DFT results

Within MACE-MPA-0 (machine-learned potential), Ga₃Al₄P₇ (R3m, No. 160) (ordered R3m structure with 43% unlike-atom pairs) is found to have a mean atomic volume of 20.8 A^3/atom.
Cd₅ZnSSe₅ (Pm, No. 6) (under uniaxial strain of +1.2% in the [010] direction) was studied in Stillinger-Weber (force field), where its mean atomic volume equals 26.4 A^3/atom.
Within GGA-PBEsol, ordered Hf₀.₅Ti₀.₅N (P4/mmm, No. 123) (4 GPa) is found to have a mean atomic volume of 10.3 A^3/atom.
Within GFN1-xTB (tight binding), SnGe3 (R3m) (-2% uniaxial strain along [0001]) is found to have a mean atomic volume of 26.0 A^3/atom.
Within GGA-PBE, ordered Cd₀.₅Zn₀.₅Se₀.₅Te₀.₅ (Pmm2, No. 25) (-0.8% biaxial strain parallel to (100)) is found to have a mean atomic volume of 29.3 A^3/atom.
Within r2SCAN+rVV10, SrSnS₃ (P6₃mc, No. 186) is found to have a mean atomic volume of 25.4 A^3/atom.
Experimentally, unstrained Lu2Si2O7 (C2/m) has a volume of 12.51 Å³/atom (293 K, diffraction). Lu₂Si₂O₇ (C2/m, No. 12) (+3% biaxial strain parallel to (001)) was studied in optB88-vdW, where its mean atomic volume equals 13.0 A^3/atom.
Within LDA, ordered GaTe₀.₂₅Se₀.₂₅S₀.₅ (P3m1, No. 156) is found to have a mean atomic volume of 23.5 A^3/atom.
PdNi₉Al₂ (P4/mmm, No. 123) (-2% biaxial strain parallel to (001)) was studied in EAM (force field), where its mean atomic volume equals 11.9 A^3/atom.
Within GGA-PBEsol, PTaO₄ (Cmmm, No. 65) is found to have a mean atomic volume of 9.5 A^3/atom.
Within PET-OMat-S (machine-learned potential), Fe6CoPt (P4/mmm) is found to have a mean atomic volume of 12.3 A^3/atom.
As measured, unstrained CoSbS (Pmn21) has a volume of 17.15 Å³/atom (diffraction). costibite CoSbS (-1% biaxial strain parallel to (100)) was studied in optB88-vdW, where its mean atomic volume equals 17.2 A^3/atom.